First-principles data

When BiFeO3 (R3c) is measured, the volume is 12.47 Å³/atom (295 K, diffraction). rhombohedral BiFeO3 (#161) was studied in SevenNet-l3i5 (machine-learned potential) (remark: not the ground state), where its cell volume per atom equals 12.9 Å^3/atom.